[r2SCAN meta-GGA] monoclinic Nb₅O₁₅V in Cc, No. 9: shear modulus μ = 63 GPa, Young's modulus (Y) = 161 GPa
[r2SCAN meta-GGA] trigonal GdLa₃Ni₄ in P3m1, No. 156: maximum local moment m_max = 7.21 μB, magnetisation μ0M = 0.00 T, absolute spin polarisation at the Fermi level = 0.00 %
[r2SCAN meta-GGA] triclinic B₂LaO₆Y in P1, No. 1: magnetization M = 0.00 Bohr magnetons per atom
[r2SCAN meta-GGA] tetragonal Ba₃Ru₈Sc₁₀ in P4/mmm, No. 123: mass per unit volume = 5.12 g/cm^3, energy relative to competing phases = 55 meV atom⁻¹, cohesive energy Ec = 5.04 eV atom⁻¹, density of states at the Fermi level = 0.67 per eV per atom
[r2SCAN meta-GGA] monoclinic Ag₇AsHgO₈STe₂ in P2₁, No. 4, (001) facet: E_surf = 0.33 J m-2
[r2SCAN meta-GGA] BaSr2As2S6 in Cc: electron density-of-states effective mass = 7.01 m₀, DOS effective mass md* for holes = 3.73 m₀, minimum energy separation to the next conduction band for states near the CBM = 0.00 eV, electron effective mass in the lightest direction = 1.89 m₀, m*e along the heaviest axis = 2.85 m₀, abs(Ec↑ − Ec↓) = 0.00 eV
[r2SCAN+rVV10] orthorhombic Al₂SeTe₂ in C222₁, No. 20: V/N = 29.5 Å3/atom
[r2SCAN meta-GGA] orthorhombic Cu₄S₄Si in Pnma, No. 62: magnetization M = 0.00 Bohr magnetons per atom
[r2SCAN meta-GGA] tetragonal Ni₇Ta₃Te₂ in P-4m2, No. 115: computed band gap Eg = 0.00 eV
[r2SCAN+U, scaled to measurement] tetragonal CaO₂ (calcium dioxide) in I4/mcm, No. 140 (remark: relaxed in a mixed state, so perhaps too high): Mn²⁺ emission energy (r2SCAN+U) = 2.31 eV
[HSEsol] double perovskite tricalcium tungstate: V/N = 12.5 Å3/atom; vs experimental value: volume = 12.91 Å³/atom (diffraction)
[r2SCAN meta-GGA] trigonal Mg(OH)Br (hydroxymagnesium bromide) in P3m1, No. 156: mass per unit volume = 3.52 g/cm^3, energy relative to competing phases = 72 meV atom⁻¹, cohesive energy Ec = 3.83 eV atom⁻¹
[r2SCAN meta-GGA] triclinic Ba₅Bi₇O₁₈ in P1, No. 1: mass per unit volume = 7.98 g/cm^3, energy relative to competing phases = 32 meV atom⁻¹, cohesive energy Ec = 4.42 eV atom⁻¹
[r2SCAN, against HSE06's band edges] tetragonal Cd₁₀Cu₄Ga₅LiS₂₀ in I-4, No. 82, substitutional In on the Cd site: donor transition level of the dopant below the conduction-band minimum = 0.12 eV, energy separation between the deepest defect level and the nearest band edge = 0.12 eV
[r2SCAN meta-GGA] rhombohedral GaInMg₃O₆ in R3m, No. 160: magnetization M = 0.00 Bohr magnetons per atom
[r2SCAN+U] triclinic O₂₆W₆Y₅ in P-1, No. 2 (remark: the magnetic order is undecided): maximum local moment m_max = 0.65 μB, magnetisation μ0M = 0.02 T, E(lowest non-FM order) − E(FM) = 0.0 meV per magnetic atom
[r2SCAN meta-GGA] Ho2Hf2O7 in Fd-3m: V/N = 12.8 Å3/atom
[r2SCAN+rVV10] cubic BiHf₃Ru₄ in Im-3m, No. 229: shear modulus μ = 67 GPa, Young's modulus (Y) = 180 GPa
[r2SCAN meta-GGA] tetragonal BiBr₄Cu in P4₁22, No. 91, (100) facet: E_surf = 0.16 J m-2
[r2SCAN meta-GGA] triclinic Ag₂CrGe₈Te₁₁ in P1, No. 1: shear modulus μ = 18 GPa, Young's modulus (Y) = 45 GPa
[r2SCAN+U] orthorhombic CoO(OH) (cobalt(III) oxyhydroxide) in Pnma, No. 62, (110) facet, on: anion: anion-site hydrogen adsorption energy ΔE_ads = -0.97 eV
[r2SCAN meta-GGA] SnTe in Pnma: ΔEf = -0.26 eV atom⁻¹; vs experimental value: SnTe (Fm-3m): formation enthalpy = -60.7 kJ/mol (298 K)
[HSE06 hybrid DFT] tetragonal As₂SSr₄ in I-42d, No. 122: computed band gap Eg = 2.13 eV
[r2SCAN+U+rVV10] triclinic TiF₄ (titanium(IV) fluoride) in P1, No. 1, (121) facet (remark: may be polar): E_surf = 0.32 J m-2
[r2SCAN+U] orthorhombic AlFeK₂O₄ in C222₁, No. 20: mass per unit volume = 3.02 g/cm^3, energy relative to competing phases = 40 meV atom⁻¹
[r2SCAN meta-GGA] Mn2MoN3 in P63/mmc: ΔEf = -0.61 eV atom⁻¹
[r2SCAN+rVV10] CsNb14P7S14 in P-6: ΔEf = -1.21 eV atom⁻¹
[a learned potential, on a structure that the potential relaxed and DFT didn't] orthorhombic MgS₅Zn₄ in Pmn2₁, No. 31: mean atomic volume of the structure optimised with a machine-learned potential and not with DFT = 19.22 Å3/atom, MLIP formation energy (MLIP-relaxed structure, no DFT relaxation) = -1.121 eV atom⁻¹, ML-potential decomposition energy (negative if stable, structure relaxed by the potential and not by DFT) = 51 meV atom⁻¹
[r2SCAN+rVV10] Rb5AuSe2 in I4/mcm: mass per unit volume = 4.61 g/cm^3, energy relative to competing phases = 14 meV atom⁻¹, cohesive energy Ec = 2.66 eV atom⁻¹
[r2SCAN meta-GGA] orthorhombic IrZr in Cmcm, No. 63: V/N = 18.3 Å3/atom; vs experimental value: IrZr (Pm-3m): volume = 18.26 Å³/atom (diffraction)
[HSE06 hybrid DFT] orthorhombic HfN₈Si₅ in Cmc2₁, No. 36: magnetization M = 0.00 Bohr magnetons per atom
[r2SCAN meta-GGA] cubic Co₂GeV in Fm-3m, No. 225: V/N = 11.7 Å3/atom